Simulation summary

* tetragonal FeCo3PdNi3 (P-4m2), uniaxially strained by +2.4% along [001]: WC total magnetic moment per atom 1.2 Bohr magnetons per atom
* orthorhombic ScPb2NbO6 (Amm2), (001)-plane biaxial strain: +2%, cell clamped out of plane: DFT-PBEsol strain energy 8.976 meV/atom, direction-averaged in-plane stress σip (positive for tension) 5.403 GPa
* tetragonal NdSb (I4/mmm), +4.5% shear deformation between [100] and [001]: DFT-PBEsol total magnetic moment per atom 0.0 Bohr magnetons per atom [expt.: unstrained NdSb (Fm-3m): saturation moment per atom 1.405 μB (single crystal, in a saturating field, 1.8 K, high-field magnetization)]
* RuIrGeSi (P4mm), -1% biaxial strain in the (001) plane: DFT-r2SCAN cell volume per atom 13 Å³ per atom
* ZrTi2O6 (C222): DFT-PBEsol calculated direct gap Eg,dir 3.812 eV
* cubic Tl2SnCl6 (Fm-3m), with the lattice vectors of K2SnCl6: PBE0@PBE calculated direct gap Eg,dir 4.542 eV
* Hf2ZrTiO8 (C222): DFT-PBE me* 0.89 m0
* trigonal PbZnSSe (P3m1), uniaxially strained by +1.5% along [1-100]: MACE-MPA-0+D3(BJ) (machine-learned potential) strain energy 0.691 meV/atom, uniaxial stress (tension positive) 0.594 GPa